First-principles data

compound & space group & experiment & method & remark & result \\
\hline
Ca3GaO & Pm-3m & - & r²SCAN+rVV10 & - & maximum atomic magnetic moment μ$_{max}$ 0.22 Bohr magnetons; saturation magnetisation μ_0M_s 0.00 T; absolute value of the spin polarization at E$_{F}$ 0.00 %; energy gain of the FM state over the most stable alternative spin configuration -12 meV per magnetic atom \\
α-NiMoO$_{4}$ & - & ordered moment = 1.62 μB (for Ni, 1.5 K, neutron powder diffraction) & r²SCAN & - & maximum atomic magnetic moment μ$_{max}$ 1.62 Bohr magnetons; saturation magnetisation μ_0M_s 0.00 T; energy gain of the FM state over the most stable alternative spin configuration -1 meV per magnetic atom \\
CuMg26Se27 & Fm-3m & - & B3LYP & the magnetic order is undecided & maximum atomic magnetic moment μ$_{max}$ 0.25 Bohr magnetons; saturation magnetisation μ_0M_s 0.01 T \\
NaSr$_{9}$Fe$_{5}$Mo$_{5}$O$_{30}$ & C2, no. 5 & - & r²SCAN+U & - & maximum atomic magnetic moment μ$_{max}$ 3.93 Bohr magnetons; saturation magnetisation μ_0M_s 0.21 T; energy gain of the FM state over the most stable alternative spin configuration -90 meV per magnetic atom \\
La$_{4}$Co$_{2}$Sn$_{5}$ & C2/m, no. 12 & - & r²SCAN & - & maximum atomic magnetic moment μ$_{max}$ 1.67 Bohr magnetons; saturation magnetisation μ_0M_s 0.00 T; absolute value of the spin polarization at E$_{F}$ 0.00 %; energy gain of the FM state over the most stable alternative spin configuration -12 meV per magnetic atom \\
AuGa$_{24}$B$_{7}$N$_{32}$ & P1, no. 1 & - & r²SCAN & the magnetic order is undecided & maximum atomic magnetic moment μ$_{max}$ 0.39 Bohr magnetons; saturation magnetisation μ_0M_s 0.03 T; energy gain of the FM state over the most stable alternative spin configuration -1 meV per magnetic atom \\
Cs$_{2}$CrCl$_{4}$ & I4/mmm, no. 139 & - & r²SCAN & the magnetic order is undecided & maximum atomic magnetic moment μ$_{max}$ 3.50 Bohr magnetons; saturation magnetisation μ_0M_s 0.21 T; absolute value of the spin polarization at E$_{F}$ 100 %; energy gain of the FM state over the most stable alternative spin configuration 0.0 meV per magnetic atom \\
C14 TiZn$_{2}$ & - & - & r²SCAN & - & maximum atomic magnetic moment μ$_{max}$ 1.09 Bohr magnetons; saturation magnetisation μ_0M_s 0.36 T; absolute value of the spin polarization at E$_{F}$ 5 %; energy gain of the FM state over the most stable alternative spin configuration 51 meV per magnetic atom \\
Y3Al4 & Immm & - & PBEsol & the magnetic order is undecided & maximum atomic magnetic moment μ$_{max}$ 0.12 Bohr magnetons; saturation magnetisation μ_0M_s 0.05 T; absolute value of the spin polarization at E$_{F}$ 22 %; energy gain of the FM state over the most stable alternative spin configuration 2 meV per magnetic atom \\
V$_{6}$O$_{13}$ & C2/m, no. 12 & - & r²SCAN+U+rVV10 & the magnetic order is undecided & maximum atomic magnetic moment μ$_{max}$ 0.79 Bohr magnetons; saturation magnetisation μ_0M_s 0.22 T; absolute value of the spin polarization at E$_{F}$ 100 %; energy gain of the FM state over the most stable alternative spin configuration 1 meV per magnetic atom \\
Cs$_{16}$SF$_{15}$ & Fm$\bar{3}$m, no. 225 & - & r²SCAN & the magnetic order is undecided & maximum atomic magnetic moment μ$_{max}$ 0.80 Bohr magnetons; saturation magnetisation μ_0M_s 0.01 T; energy gain of the FM state over the most stable alternative spin configuration 1 meV per magnetic atom \\
RhZr$_{7}$O$_{16}$ & P1, no. 1 & - & r²SCAN & the magnetic order is undecided & maximum atomic magnetic moment μ$_{max}$ 0.52 Bohr magnetons; saturation magnetisation μ_0M_s 0.04 T; energy gain of the FM state over the most stable alternative spin configuration 0.0 meV per magnetic atom \\
gamma′-Ni3Al & Pm-3m & ordered moment = 0.075 μB (cubic Cu3Au type (L1_2), for Ni, magnetisation), saturation moment per atom = 0.0575 μB (L12) & r²SCAN+rVV10 & - & maximum atomic magnetic moment μ$_{max}$ 0.36 Bohr magnetons; saturation magnetisation μ_0M_s 0.24 T; absolute value of the spin polarization at E$_{F}$ 60 %; energy gain of the FM state over the most stable alternative spin configuration 27 meV per magnetic atom \\
Sc$_{3}$Mg$_{3}$In$_{2}$ & P4/mmm, no. 123 & - & r²SCAN+rVV10 & the magnetic order is undecided & maximum atomic magnetic moment μ$_{max}$ 0.37 Bohr magnetons; saturation magnetisation μ_0M_s 0.00 T; absolute value of the spin polarization at E$_{F}$ 0.00 %; energy gain of the FM state over the most stable alternative spin configuration -8 meV per magnetic atom \\
In3VO6 & R-3 & - & r²SCAN & the magnetic order is undecided & maximum atomic magnetic moment μ$_{max}$ 1.53 Bohr magnetons; saturation magnetisation μ_0M_s 0.00 T; energy gain of the FM state over the most stable alternative spin configuration 0.0 meV per magnetic atom \\
Fe$_{6}$SnGe & P4/mmm, no. 123 & - & r²SCAN & - & maximum atomic magnetic moment μ$_{max}$ 2.75 Bohr magnetons; saturation magnetisation μ_0M_s 1.74 T; absolute value of the spin polarization at E$_{F}$ 39 %; energy gain of the FM state over the most stable alternative spin configuration 37 meV per magnetic atom \\
Hg2NpO4 & C2/c & - & r²SCAN+rVV10 & - & maximum atomic magnetic moment μ$_{max}$ 0.96 Bohr magnetons; saturation magnetisation μ_0M_s 0.00 T; energy gain of the FM state over the most stable alternative spin configuration -7 meV per magnetic atom \\
Gd$_{2}$RuCd & Fm$\bar{3}$m, no. 225 & - & r²SCAN & - & maximum atomic magnetic moment μ$_{max}$ 7.22 Bohr magnetons; saturation magnetisation μ_0M_s 1.82 T; absolute value of the spin polarization at E$_{F}$ 9 % \\
TiCu$_{3}$ & Pm$\bar{3}$m, no. 221 & - & r²SCAN+rVV10 & - & maximum atomic magnetic moment μ$_{max}$ 0.85 Bohr magnetons; saturation magnetisation μ_0M_s 0.35 T; absolute value of the spin polarization at E$_{F}$ 44 %; energy gain of the FM state over the most stable alternative spin configuration 29.5 meV per magnetic atom \\
PuIr$_{3}$B$_{2}$ & P6/mmm, no. 191 & - & r²SCAN & - & maximum atomic magnetic moment μ$_{max}$ 4.93 Bohr magnetons; saturation magnetisation μ_0M_s 0.00 T; absolute value of the spin polarization at E$_{F}$ 0.00 %; energy gain of the FM state over the most stable alternative spin configuration -9 meV per magnetic atom \\
ErFe2Si2 & I4/mmm & - & r²SCAN & 4f moments left out & maximum atomic magnetic moment μ$_{max}$ 2.58 Bohr magnetons; saturation magnetisation μ_0M_s 0.76 T; absolute value of the spin polarization at E$_{F}$ 10 %; energy gain of the FM state over the most stable alternative spin configuration 40 meV per magnetic atom \\
BiIn$_{2}$Te$_{4}$ & I4/m, no. 87 & - & r²SCAN+rVV10 & - & maximum atomic magnetic moment μ$_{max}$ 0.43 Bohr magnetons; saturation magnetisation μ_0M_s 0.00 T; energy gain of the FM state over the most stable alternative spin configuration -5 meV per magnetic atom \\
Mn$_{4}$FeCo$_{3}$ & Immm, no. 71 & - & r²SCAN & - & maximum atomic magnetic moment μ$_{max}$ 3.27 Bohr magnetons; saturation magnetisation μ_0M_s 0.00 T; absolute value of the spin polarization at E$_{F}$ 0.00 %; energy gain of the FM state over the most stable alternative spin configuration -126 meV per magnetic atom \\
Mn$_{3}$Pt$_{12}$In & Im$\bar{3}$m, no. 229 & - & r²SCAN & - & maximum atomic magnetic moment μ$_{max}$ 4.09 Bohr magnetons; saturation magnetisation μ_0M_s 0.67 T; absolute value of the spin polarization at E$_{F}$ 15 %; energy gain of the FM state over the most stable alternative spin configuration 41 meV per magnetic atom \\